At the MACE-MPA-0 (machine-learned potential) level, the vanadium tungsten oxide VWO5 [Amm2, no. 38] shows a volume per atom of 13.4 Å3/atom.
At the SevenNet-l3i5 (machine-learned potential) level, the lutetium lead oxide Lu2Pb2O7 [C2/m, no. 12] (remark: without LO-TO splitting) shows a highest-frequency Γ mode without LO–TO splitting of 713 cm⁻¹.
At the GGA-PBE level, GaAlNSb [Pmm2] shows a bulk modulus B_0 of 73 GPa.
At the Tersoff (force field) level, 3C-silicon carbide [F-43m, no. 216] (-0.5% equibiaxial strain in (111)) shows a lowest zone-center optical phonon frequency (negative if imaginary) of 993.6 cm⁻¹.
According to MACE-MPA-0 (machine-learned potential), the vanadium indium carbide V2InC [P63/mmc, no. 194] ([1-100] axis strained uniaxially by +1.5%) has an energy difference ΔE with respect to the unstrained lattice of 2.031 meV per atom and a uniaxial stress σ (positive in tension) of 3.216 GPa.
At the GGA-PBE level, AgCuNiSn [F-43m] shows a DOS within ~0.2 eV of E_F of 0.416 states/eV per atom and an average Fermi velocity of 8.016 10⁵ m/s.
At the MACE-MPA-0 (machine-learned potential) level, SnSi4Ge5 [R3m] (-3% biaxial strain in the (0001) plane) shows an energy difference ΔE with respect to the unstrained lattice of 18.73 meV per atom and an avg. in-plane stress (+ = tension) of -4.496 GPa.
According to GGA-PBE, ZrTiO4 [P-4m2] (at 6 GPa) has a volume per atom of 10.5 Å3/atom.
According to DFT-LDA, InGaNAs [R3m, no. 160] (-2% equibiaxial strain in (11-20)) has a DOS within ~0.2 eV of E_F of 0.281 states/eV per atom and an avg. in-plane stress (+ = tension) of -2.446 GPa.
At the GGA-PBE level, NaSb3O9 [P6/mmm, no. 191] (-2% equibiaxial strain in (0001)) shows an avg. in-plane stress (+ = tension) of -7.785 GPa.
At the GGA-PBEsol level, ordered CdSe0.25Te0.75 [P3m1, no. 156] (-2% equibiaxial strain in (0001)) (remark: doubtful: the gap is so narrow that the bands may be inverted) shows an orientationally averaged effective hole mass (harmonic average) of 0.118 m_e.
At the PBE+D3(BJ) level, ordered In0.75Ga0.25P [P-43m, no. 215] ([110] axis strained uniaxially by -1.2%) shows a volume per atom of 24.2 Å3/atom.
At the GGA-PBE level, the zirconium niobium nitride Zr4Nb2N3 [C2/m, no. 12] shows a density of 7.230 g cm⁻³, an average nearest-neighbor distance ⟨d_NN⟩ of 2.225 angstrom, a lattice constant a of 5.541 angstrom, a lattice parameter b of 9.601 angstrom, a c-axis lattice parameter of 5.120 angstrom and a lattice angle β of the conventional cell of 91.72 deg.
At the HSE level, ordered In0.5Al0.5Sb [P3m1, no. 156] (+1.2% equibiaxial strain in (0001)) shows a calculated lowest direct bandgap of 0.680 eV.
In the lab, unstrained Si3N4 (P63/m) shows a highest zone-centre phonon of 1047 cm⁻¹ (Raman). At the MACE-MPA-0+D3(BJ) (machine-learned potential) level, beta-silicon nitride (-1.2% equibiaxial strain in (0001)) (remark: without LO-TO splitting) shows a highest-frequency Γ mode without LO–TO splitting of 1034 cm⁻¹.
At the Tersoff (force field) level, Ge2Si3 [R3m] (+1.2% biaxial strain in the (0001) plane) shows a volume per atom of 21.4 Å3/atom.
At the r²SCAN level, the titanium vanadium tantalum carbide Ti2VTa2C5 [R-3m, no. 166] shows a lattice constant a of 3.083 angstrom, a c-axis lattice parameter of 37.56 angstrom, a density of 9.165 g cm⁻³, an average nearest-neighbor distance ⟨d_NN⟩ of 2.168 angstrom, a minimum first-shell coordination distance d_min of C of 2.126 angstrom and a maximum distance from C to its first-shell neighbors of 2.208 angstrom.
According to GGA-PBEsol, intermetallic Fe13Ni3 [P4/mmm, no. 123] has a calculated band-gap energy of 0.00 eV.
At the HSE06@PBE level, Cd2Zn4S3Te3 [Cm] shows a calculated band-gap energy of 1.30 eV.
Experimentally, unstrained Cr2S3 (rhombohedral, R-3) has a = 5.939, c = 16.65 Å and a density of 3.77 g/cm³. According to DFT-LDA, Cr2S3 [R-3] (+1.6% uniaxial strain along [0001]) has a lattice constant a of 5.647 angstrom, a c-axis lattice parameter of 16.21 angstrom, a density of 4.454 g cm⁻³, an average nearest-neighbor distance ⟨d_NN⟩ of 2.308 angstrom, a minimum first-shell coordination distance d_min of Cr of 2.305 angstrom and a maximum distance from Cr to its first-shell neighbors of 2.338 angstrom.
At the CHGNet 0.3.0 (machine-learned potential) level, intermetallic Co2Ir [I4/mmm, no. 139] (under 5 GPa pressure) shows a volume per atom of 11.7 Å3/atom.
When BaTiO3 (P4mm) is measured, the highest zone-centre phonon is 519 cm⁻¹ (polycrystal, Raman). According to rigid-ion Morse (force field), hexagonal barium titanium oxide (remark: without LO-TO splitting) has a highest-frequency Γ mode without LO–TO splitting of 820 cm⁻¹.
According to SevenNet-l3i5 (machine-learned potential), Pd [I4/mmm] (remark: doubtful: the cell is unstable against strain in DFT) has an elastic constant C11 of 122.1 GPa, an elastic constant C12 of 160.2 GPa, an elastic constant C13 of 134.1 GPa, an elastic constant C33 of 190.4 GPa and an elastic constant C44 of 72.32 GPa.
At the PBE+D3(BJ) level, BiSbS3 [C2/m, no. 12] shows a bulk modulus B_0 of 37 GPa.
At the rev-vdW-DF2 level, MgSn3O4 [P4mm] shows a volume per atom of 17.9 Å3/atom.
According to rVV10, WSeTe [Cm, no. 8] (+1.6% equibiaxial strain in (001)) has a lattice constant a of 28.75 angstrom, a lattice parameter b of 3.527 angstrom, a c-axis lattice parameter of 5.980 angstrom, a density of 8.764 g cm⁻³, an average nearest-neighbor distance ⟨d_NN⟩ of 2.640 angstrom and a minimum first-shell coordination distance d_min of Te of 2.748 angstrom.
At the DFT-LDA level, Zr3WGe3Si5 [P2, no. 3] (under +6.75% shear between [010] and [100]) shows a DOS within ~0.4 eV of E_F of 0.295 states/eV per atom.
According to GGA-PBEsol, ZrMo3N4 [P-3m1] (at 3 GPa) has a volume per atom of 10.2 Å3/atom.
At the GGA-PBE level, ordered CoSi0.25Ge0.75 [R3, no. 146] shows a volume per atom of 12.0 Å3/atom.
At the r2SCAN+rVV10 level, ordered W0.5Mo0.5O3 [P21/m, no. 11] shows a calculated band-gap energy of 1.42 eV.
According to HSE, Cd2SSe [P3m1] (P3m1 order with 50% unlike pairs) has a calculated band-gap energy of 1.80 eV.
At the GGA-PBEsol level, the magnesium hafnium titanium oxide MgHfTiO5 [Amm2, no. 38] (-3% equibiaxial strain in (100)) shows a calculated lowest direct bandgap of 3.323 eV.